At the PET-OMAD-S (machine-learned potential) level, AlIn2P3 (P-3m1) (P3m1 ordering, 33% unlike pairs) shows a V/N of 19 Å3/atom.
At the MACE-MPA-0 (machine-learned potential) level, lithium niobate (Amm2) shows a V/N of 13 Å3/atom. Experimentally, LiNbO3 (R3c) has a volume of 10.62 Å³/atom (293 K, diffraction).